We ran DFT (PBEsol) on TiNb5CrWC4 (Pm) and found that its E_f is -0.47 eV per atom.

When Cs2Mg2Br3I3 (Pm) is calculated with DFT (PBEsol), the E_f is -1.63 eV per atom.

We ran PET-OMat-S (machine-learned potential) on Ta₂WMoSi₈ (Cmm2, #35) and found that its E_f is -0.40 eV per atom.

When NaLiSi₄N₆ (Cm, #8) is calculated with rSCAN (remark: doubtful: it includes the strain energy of another functional's geometry), the E_f is -1.22 eV per atom.

When hexagonal Gd2O3 (P-3m1) is calculated with DFT (PBEsol), the E_f is -3.56 eV per atom. Experiment gives Gd2O3 (Ia-3) a formation enthalpy of -1819.6 kJ/mol (298.15 K).

When TiSnF₈ (Cmmm, #65) is calculated with PET-MAD-S 1.6+D3(BJ) (machine-learned potential), the E_f is -3.11 eV per atom.

When Ba₃SrSn₄O₁₂ (P-42m, #111) is calculated with DFT (PBEsol) (remark: doubtful: it includes the strain energy of another functional's geometry), the E_f is -2.33 eV per atom.

We ran DFT (PBE) on Sr₂HgBi₂ (Ibam, #72) (remark: doubtful: it includes the strain energy of another functional's geometry) and found that its E_f is -0.65 eV per atom.

When Fe₃NiB₄ (Pmn2₁, #31) is calculated with r2SCAN+rVV10 (remark: doubtful: it includes the strain energy of another functional's geometry), the E_f is -0.22 eV per atom.

When LuInAl₂O₆ (R3, #146) is calculated with DFT (PBEsol), the E_f is -2.91 eV per atom.

We ran revPBE on BaNCSI (P2₁/m, #11) (remark: doubtful: it includes the strain energy of another functional's geometry) and found that its E_f is -0.85 eV per atom.

When TiCoSi (Pnma) is calculated with RPBE (remark: doubtful: it includes the strain energy of another functional's geometry), the E_f is -0.77 eV per atom.

When YScAlInN₄ (Pmm2, #25) is calculated with PET-MAD-S 1.6 (machine-learned potential), the E_f is -1.22 eV per atom.

When CdAs (Pbca, #61) is calculated with rev-vdW-DF2 (remark: doubtful: it includes the strain energy of another functional's geometry), the E_f is -0.04 eV per atom.

When LiSc₂Pt (Fm-3m, #225) is calculated with DFT-LDA (remark: doubtful: it includes the strain energy of another functional's geometry), the E_f is -0.74 eV per atom.

We ran revPBE+D3(BJ) on Cs₂Li₂Br₃Cl (P4mm, #99) and found that its E_f is -1.97 eV per atom.

We ran r2SCAN meta-GGA on ordered Sn₀.₂Ge₀.₄Si₀.₄ (Cm, #8) and found that its E_f is 0.08 eV per atom.

When Ni₂AsBi (P-6m2, #187) is calculated with DFT (PBEsol), the E_f is -0.13 eV per atom.

We ran DFT-LDA on Mg4ZnO5 (Immm) (remark: doubtful: it includes the strain energy of another functional's geometry) and found that its E_f is -2.60 eV per atom.

When ordered K₂.₅Na₀.₅Sb (P3m1, #156) is calculated with MS2, the E_f is -0.40 eV per atom.

When Pt₃NiS₄ (Pmmm, #47) is calculated with DFT (PBE), the E_f is -0.39 eV per atom.

When NiAuSn₈ (C222, #21) is calculated with r2SCAN meta-GGA (remark: doubtful: it includes the strain energy of another functional's geometry), the E_f is 0.02 eV per atom.

We ran r2SCAN meta-GGA on Al₃InP₂O₁₀ (P1, #1) and found that its E_f is -2.73 eV per atom.

We ran r2SCAN meta-GGA on Ni4GeSi3 (Pmm2) and found that its E_f is -0.34 eV per atom.

We ran rev-vdW-DF2 on ordered Sn₀.₅Ge₀.₅Te (Pmn2₁, #31) and found that its E_f is -0.16 eV per atom.

We ran DFT (PBEsol) on InAlO₃ (Cm, #8) and found that its E_f is -2.21 eV per atom.

When a sheet of BiTeCl (P6₃mc, #186) (1 layer) is calculated with PBE+D3(BJ), the E_f is -0.53 eV per atom.

When SnSb₂Te₄ (R-3m, #166) is calculated with rev-vdW-DF2, the E_f is -0.18 eV per atom. In the lab, it shows a formation enthalpy of -143.6 kJ/mol (powder, 298 K, EMF of concentration cells).

We ran DFT (PBE) on Rb₂Ca₂Cl₅Br (Cmmm, #65) (remark: doubtful: it includes the strain energy of another functional's geometry) and found that its E_f is -2.24 eV per atom.

We ran r2SCAN meta-GGA on Ru₂PtNi (P4mm, #99) (remark: doubtful: it includes the strain energy of another functional's geometry) and found that its E_f is 0.04 eV per atom.

We ran AM05 on L11 PtCu (R-3m, #166) (remark: doubtful: it includes the strain energy of another functional's geometry) and found that its E_f is -0.13 eV per atom.

When K₂TaNbO₆ (Fm-3m, #225) is calculated with rSCAN (remark: doubtful: it includes the strain energy of another functional's geometry), the E_f is -2.85 eV per atom.